Calculated properties

We ran r2SCAN+rVV10 on rhombohedral Fe1 Na1 Se2 (space group R3, No. 146) and found that its net moment is 0.00 μB per atom.
We ran r2SCAN+rVV10 on trigonal Co3 Ni1 S4 (space group P-3m1, No. 164) and found that its energy of formation is -0.49 eV per atom.
When tetragonal Al9 Fe4 (space group I4/mmm, No. 139) is calculated with DFT-r2SCAN, the shear modulus is 100 GPa and the Young's modulus is 235 GPa.
When MnSi (space group P4/mmm) is calculated with DFT-r2SCAN, the volume is 11.1 Å³ per atom. Measurements on MnSi (P213) find a volume of 11.84 Å³/atom (diffraction).
When orthorhombic O4 Si1 V2 (space group Pnma, No. 62) is calculated with DFT-HSE06, the computed band gap is 3.00 eV.
We ran r2SCAN+rVV10 on ZnSnBi2 (space group I-42d) and found that its density is 7.34 g/cm³, its energy above competing phases is 76 meV/atom, its cohesive energy is 2.48 eV/atom and its states at Fermi level is 0.05 per eV per atom.
We ran DFT-r2SCAN on the (20-25) surface of rhombohedral Ge1 Mn3 Rh4 (space group R-3m, No. 166) and found that its surface energy is 1.85 J/m².
We ran r2SCAN+rVV10 on triclinic B2 F3 O3 Sb1 (space group P-1, No. 2) and found that its shear modulus is 16 GPa and its Young's modulus is 40 GPa.
We ran r2SCAN+rVV10 on orthorhombic O2 Sn3 (space group C2221, No. 20) and found that its energy of formation is -1.13 eV per atom.
We ran r2SCAN+U on Pt2CrTiO6 (space group P31m) and found that its density is 8.90 g/cm³, its energy above competing phases is 80 meV/atom and its states at Fermi level is 0.12 per eV per atom.
We ran r2SCAN, harmonic on trigonal S2 Se1 Th3 (space group P-3m1, No. 164) and found that its lowest optical phonon at Γ (negative if imaginary) by r2SCAN is 80 cm⁻¹, its highest phonon at Γ without the LO shift by r2SCAN is 297 cm⁻¹, its lowest phonon among the waves that double the cell (negative if imaginary) by r2SCAN is 39 cm⁻¹, its most imaginary phonon (negative, or 0 if there is none) by r2SCAN is 0 cm⁻¹, its top of the phonon spectrum by r2SCAN is 297 cm⁻¹ and its mean phonon frequency by r2SCAN is 165 cm⁻¹.
We ran DFT-r2SCAN on triclinic N5 Nb1 Sc2 Zr1 (space group P-1, No. 2) (NM calculation) and found that its volume is 12.5 Å³ per atom.
When tetragonal Al2 Ir1 Mn1 (space group P4/mmm, No. 123) is calculated with DFT-r2SCAN, the net moment is 0.67 μB per atom.
We ran DFT-r2SCAN on trigonal B16 O3 Ti1 Y10 (space group P-3m1, No. 164) and found that its volume is 12.1 Å³ per atom.
When the (213) surface of tetragonal Al1 Ge1 Mn2 (space group I4/mmm, No. 139) is calculated with DFT-r2SCAN, the surface energy is 1.26 J/m².
We ran DFT-HSE06 on Ag2ReCl6 (space group R-3) and found that its computed least direct gap is 2.68 eV.